{"compound": "Al₂CF₂", "space_group": "P3̄m1", "method": "PBEsol", "remark": "without LO-TO splitting", "highest Γ-point phonon frequency [1/cm]": 791}
{"compound": "pyrite-type SnO2", "space_group": "Pa-3", "method": "HISS", "remark": "without LO-TO splitting", "highest Γ-point phonon frequency [1/cm]": 704, "measured": "SnO2 (rutile, P42/mnm): highest zone-centre phonon 782 cm⁻¹ (single crystal, B2g)"}
{"compound": "Ba₂GeI₆", "space_group": "R3̄m", "method": "optPBE-vdW", "remark": "without LO-TO splitting", "highest Γ-point phonon frequency [1/cm]": 135}
{"compound": "CaAg₂S₂", "space_group": "I4/mmm", "method": "PBEsol", "remark": "without LO-TO splitting", "highest Γ-point phonon frequency [1/cm]": 276}
{"compound": "CaCoPtO₆", "space_group": "P312", "system": "keeping the CaIrPtO₆ lattice", "method": "r2SCAN", "remark": "without LO-TO splitting", "highest Γ-point phonon frequency [1/cm]": 636}
{"compound": "AgTaF6", "space_group": "P42/mcm", "method": "r2SCAN", "remark": "without LO-TO splitting", "highest Γ-point phonon frequency [1/cm]": 691}
{"compound": "Cd2Zn3SSe4", "space_group": "R3m", "system": "-4.5% biaxial strain in the (11-20) plane", "method": "PBEsol", "remark": "without LO-TO splitting", "highest Γ-point phonon frequency [1/cm]": 336}
{"compound": "SrMgCu₂As₂", "space_group": "P3̄m1", "method": "r2SCAN", "remark": "without LO-TO splitting", "highest Γ-point phonon frequency [1/cm]": 259}
{"compound": "BaCa₄O₅", "space_group": "C2/m", "method": "r2SCAN", "remark": "without LO-TO splitting", "highest Γ-point phonon frequency [1/cm]": 481}
{"compound": "Ta₂W₃C₂N₃", "space_group": "P3m1", "method": "PBEsol", "remark": "without LO-TO splitting", "highest Γ-point phonon frequency [1/cm]": 718}
{"compound": "Zr₂CoNi", "space_group": "P2₁/m", "system": "(001) in-plane biaxial strain of -1%", "method": "EAM (force field)", "remark": "doubtful: it relaxed to a cell whose proportions differ from the given one's by over 8%; without LO-TO splitting", "highest Γ-point phonon frequency [1/cm]": 283}
{"compound": "gallium monoarsenide (GaAs)", "method": "PBEsol", "remark": "without LO-TO splitting", "highest Γ-point phonon frequency [1/cm]": 262, "measured": "highest zone-centre phonon 269.1 cm⁻¹ (polycrystal, 295 K, micro-Raman)"}
{"compound": "TiPtSSe₃", "space_group": "Pm", "method": "optB88-vdW", "remark": "without LO-TO splitting", "highest Γ-point phonon frequency [1/cm]": 403}
{"compound": "Sc₂HfTe₄", "space_group": "Cmmm", "method": "vdW-DF2", "remark": "without LO-TO splitting", "highest Γ-point phonon frequency [1/cm]": 182}
{"compound": "Rb₂LiIrCl₆", "space_group": "I4/m", "method": "HSE06", "remark": "doubtful; without LO-TO splitting", "highest Γ-point phonon frequency [1/cm]": 335}
{"compound": "Ta₅Pd₂", "space_group": "I4/mmm", "system": "(001) in-plane biaxial strain of +0.8%", "method": "EAM (force field)", "remark": "without LO-TO splitting", "highest Γ-point phonon frequency [1/cm]": 156}
{"compound": "LiHfRhPb", "space_group": "F4̄3m", "method": "BLYP", "remark": "without LO-TO splitting", "highest Γ-point phonon frequency [1/cm]": 321}
{"compound": "CsMnSe₂", "space_group": "I4̄m2", "method": "r2SCAN", "remark": "doubtful; without LO-TO splitting", "highest Γ-point phonon frequency [1/cm]": 241}
{"compound": "Mn₂Co", "space_group": "P3̄m1", "method": "SevenNet-l3i5 (machine-learned potential)", "remark": "doubtful; without LO-TO splitting", "highest Γ-point phonon frequency [1/cm]": 310}
{"compound": "Si2SnGe", "space_group": "Cc", "system": "+2% uniaxial strain along [001]", "method": "SevenNet-0 (machine-learned potential)", "remark": "without LO-TO splitting", "highest Γ-point phonon frequency [1/cm]": 421}
{"compound": "ScHfTaO6", "space_group": "P42nm", "system": "+1.5% uniaxial strain along [100]", "method": "PBEsol", "remark": "without LO-TO splitting", "highest Γ-point phonon frequency [1/cm]": 817}
{"compound": "monoclinic Cu2SiS3", "space_group": "Cc", "system": "+3% biaxial strain in the (001) plane", "method": "PBEsol", "remark": "without LO-TO splitting", "highest Γ-point phonon frequency [1/cm]": 513}
{"compound": "FeB-type HfSi", "space_group": "Pnma", "method": "PET-OMAD-S (machine-learned potential)", "remark": "without LO-TO splitting", "highest Γ-point phonon frequency [1/cm]": 395}
{"compound": "ScZn2", "space_group": "P6/mmm", "method": "BEEF-vdW", "remark": "without LO-TO splitting", "highest Γ-point phonon frequency [1/cm]": 205}
{"compound": "TiPtCu₂", "space_group": "P4/mmm", "method": "PBEsol", "remark": "without LO-TO splitting", "highest Γ-point phonon frequency [1/cm]": 244}
{"compound": "InB₃N₄", "space_group": "P4̄m2", "method": "PBEsol", "remark": "without LO-TO splitting", "highest Γ-point phonon frequency [1/cm]": 1080}
{"compound": "Cs₂Cu₂Cl₂IBr", "space_group": "Amm2", "method": "PET-MAD-S 1.6 (machine-learned potential)", "remark": "without LO-TO splitting", "highest Γ-point phonon frequency [1/cm]": 244}
{"compound": "ScCuSnS3", "space_group": "P21/m", "method": "PET-OMAD-S (machine-learned potential)", "remark": "without LO-TO splitting", "highest Γ-point phonon frequency [1/cm]": 305}
{"compound": "double perovskite strontium aluminum tantalate", "space_group": "Fm3̄m", "method": "SevenNet-0+D3(BJ) (machine-learned potential)", "remark": "without LO-TO splitting", "highest Γ-point phonon frequency [1/cm]": 867}
{"compound": "Y₃Pt₂NiGa₃", "space_group": "P6̄2m", "method": "PBEsol", "remark": "without LO-TO splitting", "highest Γ-point phonon frequency [1/cm]": 209}
{"compound": "L10 AuCu", "space_group": "P4/mmm", "system": "-2.4% uniaxial strain along [001], other dimensions held", "method": "N12", "remark": "without LO-TO splitting", "highest Γ-point phonon frequency [1/cm]": 210}
{"compound": "LiYBr4", "space_group": "C2/m", "method": "r2SCAN+D3(BJ)", "remark": "without LO-TO splitting", "highest Γ-point phonon frequency [1/cm]": 267}